{"compound": "PdTiGe", "space_group": "F4̄3m", "system": "at 10 GPa", "method": "PET-OMat-S+D3(BJ) (machine-learned potential)", "mean atomic volume [Å3/atom]": 16.1, "measured": "PdTiGe (P-62m) at ambient pressure: volume = 15.52 Å³/atom (293 K, diffraction)"}
{"compound": "Heusler SnFe₂Ti", "space_group": "Fm3̄m", "method": "MACE-MPA-0 (machine-learned potential)", "mean atomic volume [Å3/atom]": 13.8, "measured": "volume = 14.01 Å³/atom (diffraction)"}